First-principles data

We ran r²SCAN on Mn3Al5 (space group I4/mmm) and found that its average volume per atom is 14.1 Å³ per atom.
When K5AuCl4 (space group C2/m, #12) is calculated with rev-vdW-DF2, the average volume per atom is 31.9 Å³ per atom.
When ErFe5Al7 (space group Imm2, #44) is calculated with r²SCAN, the average volume per atom is 14.4 Å³ per atom.
We ran r2SCAN+rVV10 on Ag3TaSe4 (space group P-43m, #215) and found that its average volume per atom is 29.1 Å³ per atom.
We ran r²SCAN on ordered Ga0.5Al0.5Sb (space group P-4m2, #115) and found that its average volume per atom is 29.2 Å³ per atom.
When NiPt3O6 (space group Cmmm) is calculated with r2SCAN+U, the average volume per atom is 11.2 Å³ per atom.
When SrMg2Pd (space group Cmcm, #63) is calculated with r²SCAN, the average volume per atom is 25.3 Å³ per atom.
We ran r²SCAN on La3Ir2Zn3 (space group Cmcm, #63) and found that its average volume per atom is 22.7 Å³ per atom.
We ran r²SCAN on Zr2Ta2C3 (space group C2/m, #12) and found that its average volume per atom is 13.5 Å³ per atom.
We ran r2SCANh on SrZn2O3 (space group Cmc2_1, #36) and found that its average volume per atom is 14.1 Å³ per atom.
When ScNb2B6 (space group P6/mmm, #191) is calculated with r²SCAN, the average volume per atom is 9.4 Å³ per atom.
When Li4CoSbO6 (space group C2) is calculated with r2SCAN+U+rVV10, the average volume per atom is 8.7 Å³ per atom.
When GaGeBr (space group Cmcm, #63) is calculated with HSEsol, the average volume per atom is 27.3 Å³ per atom.
When RbLiBeTe2 (space group I-4m2, #119) is calculated with r2SCAN+rVV10, the average volume per atom is 26.9 Å³ per atom.
We ran HSE06+D3 on stannite Cu2CdSiTe4 (space group I-42m, #121) and found that its average volume per atom is 26.8 Å³ per atom.
We ran r²SCAN on Sc4TiN4 (space group I4/m, #87) and found that its average volume per atom is 12.3 Å³ per atom.
When CaRuB (space group P4/nmm) is calculated with vdW-DF3-opt2, the average volume per atom is 20.8 Å³ per atom.
When ordered Hg0.8Zn0.2Se (space group R3m, #160) is calculated with r2SCAN+rVV10, the average volume per atom is 27.6 Å³ per atom.
We ran HSE06+D3 on Li2(OH)I (space group Pnma) and found that its average volume per atom is 17.6 Å³ per atom. In experiments on it, the volume is 19.12 Å³/atom (diffraction).
When cementite-type Pd3P is calculated with GGA-PBEsol, the average volume per atom is 14.3 Å³ per atom. In the lab, it shows a volume of 14.35 Å³/atom (diffraction).
We ran r²SCAN on Fe3Zn10 (space group Fmm2) and found that its average volume per atom is 13.6 Å³ per atom.
When SrNdCrO4 (space group I4mm, #107) is calculated with HSE, the average volume per atom is 12.9 Å³ per atom.
We ran r²SCAN on CsPO2F2 (space group Pnma, #62) and found that its average volume per atom is 19.1 Å³ per atom. Measurements on CsPO2F2 (Pnma) find a volume of 19.26 Å³/atom (diffraction).
When Sc2Fe2Si2C (space group C2/m, #12) is calculated with r²SCAN, the average volume per atom is 13.6 Å³ per atom.